{"compound": "WSSe", "space_group": "R3m", "lab value": "WSSe (R3m): optical gap = 1.84 eV (film, 1 layer, photoluminescence band centre)", "method": "optB88-vdW", "calculated band gap [eV]": 0.96}